Calculated properties

We ran MS1 on neutral antisite Ti on the Te sublattice (TiTe) in TiHf₃Se₆Te₂ (P2/m) (24-atom cell, from the pure elements) (remark: doubtful: it includes the strain energy of another functional's geometry) and found that its formation energy is 2.85 eV.
When a substitutional Pd impurity at the Li site (PdLi) in lithium lanthanum iron oxide (LiLa₂FeO₆) (R-3) (1 in 4) is calculated with GGA-PBEsol (remark: not the ground state; doubtful), the calculated widest gap near the Fermi level is 0.611 eV.
We ran MS0 on Mn substituting for Ni in BiNiF6 (R-3) (1 in 4) (remark: doubtful) and found that its net spin moment of the cell is 7 μB.
When the HgPb₂O₂Cl₂(110) surface (C2/m) (3.7 Å film) is calculated with r²SCAN, the surface energy is 0.26 J/m2.
We ran r²SCAN on a substitutional Zn impurity at the Pt site (ZnPt) in Pt-Au compound PtAu₃ (Pmm2) (1 in 8) and found that its lattice constant a is 2.851 Å, its lattice constant b is 4.813 Å, its lattice constant c is 4.931 Å, its mean distance from the doped site to its 12 nearest neighbours is 2.858 Å and its change in volume per atom is -0.138 %.
We ran GGA-PBEsol on a neutral vacant Sb site (VSb) in barium zinc bismuth antimonide (BaZnBiSb) (C2/m) (32-atom cell, from the pure elements) and found that its formation energy is 2.00 eV.
When the In₅P₂As₃(100) surface (I-4m2) (4.2 Å film) is calculated with HISS, the calculated smallest direct gap is 2.521 eV. In experiments on In5P2As3 (alloy, F-43m), the band gap is 0.79 eV (film, 77 K, photoluminescence).
We ran PET-OMat-S+D3(BJ) (machine-learned potential) on TiSi3C4 (Cm) and found that its volume is 10.9 Å³/atom.
We ran GGA-PBEsol on a substitutional Br impurity at the S site (BrS) (site 2 of 3) in magnesium hafnium sulfide (MgHf₄S₈) (C2/m) (1 in 16) and found that its density of states within about 0.4 eV of the Fermi level is 0.337 states/eV per atom.
We ran DFT-LDA on magnesium carbide (Mg₂C₃) (C2/m) and found that its calculated band gap is 1.59 eV.
We ran HSE on a neutral vacant Mo site (VMo) (next to 10 Mo and 4 Ta) in Ta-Mo compound TaMo₂ (P4/mmm) (24-atom cell, Ta-rich) (remark: doubtful: it includes the strain energy of another functional's geometry) and found that its formation energy is 3.86 eV.
We ran PET-OMat-S (machine-learned potential) on the Sc-Hf-Zn compound ScHf₄Zn₅ (P4/mmm) and found that its bulk modulus is 105 GPa.
When the neutral Sb self-interstitial (Sbᵢ) in yttrium scandium antimonide (YScSb₂) (P-3m1) (36-atom cell, from the pure elements) is calculated with optB86b-vdW (remark: doubtful: it includes the strain energy of another functional's geometry), the formation energy is 2.07 eV.
When the (100) surface of BaMg2PtAu (I4mm) (8.7 Å film) is calculated with r2SCAN+D3(BJ), the work function is 3.20 eV.
We ran rVV10 on a neutral vacant Mn site (VMn) in MnCl₂Br₂ (P-1) (30-atom cell) and found that its mean outward shift of the defect site's first shell of neighbours is 0.050 Å and its largest shift of a host atom is 1.974 Å.
When Al₂CuPSe₂ (F222) is calculated with vdW-DF-C09, the volume is 21.6 Å³/atom.
When the (010) surface of potassium strontium cadmium oxide (K₂SrCd₂O₄) (C2/m) (5.6 Å film) is calculated with HSE, the mean distance to the nearest neighbour is 2.214 Å, the distance between the film's outermost nuclei is 3.765 Å and the shortest distance between two atoms is 1.987 Å.
When the (100) surface of Ca-Mg-Bi compound CaMgBi (I4/mmm) (4.5 Å film) is calculated with HSEsol, the calculated smallest direct gap is 0.527 eV.
We ran GW (G₀W₀@PBEsol) on a substitutional S impurity at the Se site (SSe) in cesium copper zinc selenide (CsCuZnSe₂) (Cmme) (25% S) and found that its calculated widest gap near the Fermi level is 3.021 eV and its calculated gap between filled and empty levels is 3.021 eV.
When yttrium indium sulfide (Y₄InS₃) (I4/mmm) is calculated with HSE, the formation energy is -1.75 eV/atom.
When the Ta-Nb-Ag compound Ta₂NbAg₆ (R-3m) is calculated with PET-OMat-S (machine-learned potential), the transverse speed of sound in a polycrystal is 2.098 km/s and the elastic Debye temperature is 270.0 K.
When cesium rubidium scandium fluoride (Cs₂RbScF₆) (Fm-3m) is calculated with r²SCAN, the volume is 20.6 Å³/atom.
When the neutral Cu interstitial (Cuᵢ) in SnGe₁₄Si (R3m) (48-atom cell, from the pure elements) is calculated with optPBE-vdW (remark: doubtful: it includes the strain energy of another functional's geometry), the formation energy is 1.85 eV.
When the Pt-Pd compound Pt₃Pd (P6₃/mmc) is calculated with r²SCAN, the density of states within about 0.2 eV of the Fermi level is 1.746 states/eV per atom.